When SnInAu in P4/nmm, #129 is calculated with PBEsol, the cell volume per atom is 24.0 Å^3/atom.
When B1 PbS (-1.5% equibiaxial strain in (111)) is calculated with WC, the cell volume per atom is 25.8 Å^3/atom. In experiments on unstrained PbS (Fm-3m), the volume is 25.91 Å³/atom (150 K, diffraction).